DFT-HSE06 run on cubic Hf₃N₄ (I4̄3d) finished: calculated minimum vertical gap between the valence and conduction bands = 1.95 eV, ρ = 13.08 g/cm³, formation energy with respect to competing phases = 84 meV/atom; vs observed: band gap = 1.8 eV (cubic (c-Hf3N4)), density = 13.06 g/cm³ (cubic (c-Hf3N4))
DFT-HSE06 run on BeBCN3 (P63/m) finished: calculated minimum vertical gap between the valence and conduction bands = 3.19 eV
DFT-HSE06 run on B3 BeTe finished: calculated minimum vertical gap between the valence and conduction bands = 4.49 eV; vs observed: smallest direct gap = 4.1 eV (298 K)
r2SCAN+rVV10 run on Cs₂MgTe₂ (Ibam) finished: calculated minimum vertical gap between the valence and conduction bands = 3.03 eV
DFT-HSE06 run on YAlTeO₆ (P312) finished: calculated minimum vertical gap between the valence and conduction bands = 5.78 eV, calculated fundamental gap including spin–orbit effects = 5.50 eV
DFT-HSE06 run on Mg4ZrN4 (Cmcm) finished: calculated minimum vertical gap between the valence and conduction bands = 2.97 eV, ρ = 3.49 g/cm³, formation energy with respect to competing phases = 116 meV/atom
DFT-HSE06 run on HfSnGeO6 (P42nm) finished: calculated minimum vertical gap between the valence and conduction bands = 4.24 eV
DFT-HSE06 run on BaTi₆O₁₃ (P1̄) finished: calculated minimum vertical gap between the valence and conduction bands = 4.34 eV
DFT-HSE06 run on BaSn₂Sb₂ (R3̄m) finished: calculated minimum vertical gap between the valence and conduction bands = 0.09 eV
DFT-HSE06 run on GaSe (C2/m) finished: calculated minimum vertical gap between the valence and conduction bands = 2.16 eV, calculated fundamental gap including spin–orbit effects = 2.14 eV; vs observed: GaSe (2H epsilon layered hexagonal, P-6m2): smallest direct gap = 2.02 eV (300 K, optical absorption); GaSe (layered): band gap = 2.05 eV
r2SCAN+rVV10 run on In₃SnO₆ (R3̄) finished: calculated minimum vertical gap between the valence and conduction bands = 1.31 eV
DFT-r2SCAN run on Zr₄Ni₄GaGe₂P (I4̄2m) finished: calculated minimum vertical gap between the valence and conduction bands = 0.78 eV
DFT-HSE06 run on Ruddlesden-Popper Sr₂TiO₄ finished: calculated minimum vertical gap between the valence and conduction bands = 3.76 eV, calculated fundamental gap including spin–orbit effects = 3.57 eV, ρ = 5.05 g/cm³, formation energy with respect to competing phases = -11 meV/atom; vs observed: band gap = 3.25 eV (powder, photoelectrochemical photocurrent spectrum), density = 4.7 g/cm³
DFT-HSE06 run on Y4Ga2O9 (P21/c) finished: calculated minimum vertical gap between the valence and conduction bands = 5.33 eV
DFT-HSE06 run on KNaNi₂O₄ (C2/m) finished: calculated minimum vertical gap between the valence and conduction bands = 2.73 eV, ρ = 4.71 g/cm³, formation energy with respect to competing phases = 53 meV/atom
r2SCAN+U+rVV10 run on CuBeF₄ (P2₁/c) finished: calculated minimum vertical gap between the valence and conduction bands = 3.26 eV
rev-vdW-DF2 run on ZnAs₂Br₂ (R3̄m) finished: calculated minimum vertical gap between the valence and conduction bands = 1.08 eV
r2SCANh run on Al₂Zr₅O₁₃ (P2/m) finished: calculated minimum vertical gap between the valence and conduction bands = 4.79 eV, calculated fundamental gap including spin–orbit effects = 4.76 eV, ρ = 3.37 g/cm³, formation energy with respect to competing phases = 284 meV/atom
DFT-HSE06 run on TlCuCd2Sb2Se6 (I-42m) finished: calculated minimum vertical gap between the valence and conduction bands = 1.84 eV
HSE06+D3 run on Na₂Li₂SrBi₂ (R3̄m) finished: calculated minimum vertical gap between the valence and conduction bands = 1.12 eV, ρ = 5.26 g/cm³, formation energy with respect to competing phases = 36 meV/atom
DFT-HSE06 run on CaZrO3 (R-3c) finished: calculated minimum vertical gap between the valence and conduction bands = 5.51 eV
DFT-HSE06 run on ZnWN₂ (P6₃mc) finished: calculated minimum vertical gap between the valence and conduction bands = 1.97 eV, ρ = 11.03 g/cm³, formation energy with respect to competing phases = 15 meV/atom
r2SCAN0 run on K₂HfO₃ (Cmc2₁) finished: calculated minimum vertical gap between the valence and conduction bands = 5.73 eV, ρ = 4.10 g/cm³
r2SCAN+U run on BiCu₂O₂(AsO₄) (Pnma) finished: calculated minimum vertical gap between the valence and conduction bands = 2.11 eV